Calculated properties

formula; space group; case; functional; result; experiment
Pb4Sn2Sb2O13; Imm2; -; PBEsol; hole conductivity effective mass (directional harmonic mean) 2.952 m_0; -
HgZnGaSb2; P2/m; -; PBE; DOS near E_F (about ±0.2 eV) 0.438 states/eV per atom; -
CoCu; P-6m2; -; PBEsol; ΔH_f 0.16 eV/atom; -
stishovite (SiO2); -; P = 2.5 GPa; PBEsol; V/N 7.8 Å³ per atom; SiO2 (P42/mnm) at ambient pressure: volume = 7.75 Å³/atom (diffraction)